Compound  Symmetry  Method  Cell length a [Å]  Lattice parameter c [Å]  expt.
NdAlGe  #109  MS2  4.208  14.640  a = 4.231, c = 14.636 Å (tetragonal LaPtSi type, 173 K, single crystal x-ray diffraction)